Simulation summary

With rev-vdW-DF2, we obtain for a freestanding sheet of ordered Mg0.5Zn0.5I2 [P2/m, no. 10] (thickness of 2 layers) a hole mass (harmonic mean over directions) of 0.517 m_e.

Calculations on P incorporated on the O sublattice (site 1 of 2) in Mg2GeO4 (magnesium orthogermanate) [P-3m1, no. 164] (substitution level 1/16) with HSE06@PBE yield a calculated gap between filled and empty levels of 1.100 eV, a net spin moment of the cell of 1 μB and a largest spin moment on one atom of 0.257 μB.

Calculations on a neutral N vacancy (site 1 of 3) in ordered Sc0.6Al0.4N [C2/m, no. 12] (30-atom simulation cell, with respect to the elemental phases) with DFT (PBEsol) yield a defect formation energy of 3.59 eV.

Calculations on ordered Sn0.25Si0.75 [P3m1, no. 156] with DFT (PBEsol) yield a density of states within about 0.4 eV of the Fermi level of 0.078 states/eV per atom.

Calculations on IrCoGeSi [P21] with DFT (PBE) yield a volume of 13.3 Å³/atom.

Calculations on MnP-type platinum silicide(001) surface (t_film = 14.8 Å) with DFT (PBE) (remark: doubtful: it includes the strain energy of another functional's geometry) yield a surface energy of 1.43 J/m2.

With DFT (PBEsol), we obtain for Y substituting for Ca in CaB3C3 [R3m] (1 in 4) a lattice constant a of 6.944 Å, a lattice constant c of 5.043 Å, a mean distance from the doped site to its 12 nearest neighbours of 2.725 Å and a change in volume per atom of 1.137 %.

Calculations on GeSe2 [C2/c] with PET-OMat-S+D3(BJ) (machine-learned potential) yield a volume of 28.3 Å³/atom.

With PET-OMat-S (machine-learned potential), we obtain for the neutral P self-interstitial in ordered InP0.25As0.5Sb0.25 [Cmmm, no. 65] (32-atom simulation cell, with respect to the elemental phases) a defect formation energy of 0.60 eV.

Calculations on a neutral O interstitial in MgO [R-3m] (under -2.4% of biaxial strain in the (111) plane, 32-atom cell, Mg-rich) with LAK (remark: doubtful: it includes the strain energy of another functional's geometry) yield a defect formation energy of 8.64 eV.

With DFT (PBEsol), we obtain for BN (boron nitride) [P-6m2, no. 187] a calculated band gap of 4.24 eV. When it is measured, the optical gap is 6.04 eV (deep-UV cryogenic micro-photoluminescence of the exciton).

Calculations on TaWN2(100) surface [Imm2, no. 44] (t_film = 7.3 Å) with DFT (PBE) yield a work function of 4.56 eV.

Calculations on Ta incorporated on the Sn sublattice in MoSnS4 [P-6m2, no. 187] (substitution level 1/4) with r²SCAN+D3(BJ) yield a lattice constant a of 3.352 Å, a lattice constant c of 12.23 Å, a mean distance from the doped site to its 6 nearest neighbours of 2.438 Å and a change in volume per atom of -1.012 %.

With DFT (r2SCAN), we obtain for Ba2GeSe2TeS [Pm, no. 6] a volume of 32.7 Å³/atom.

Calculations on the neutral W self-interstitial in orthorhombic ditungsten carbide (24-atom supercell, W-rich conditions) with PET-MAD-S 1.6 (machine-learned potential) yield a defect formation energy of 7.81 eV.

With PET-MAD-S 1.6 (machine-learned potential), we obtain for HfSiC2 [R3m, no. 160] (remark: without LO-TO splitting) a top optical phonon of 808 cm-1.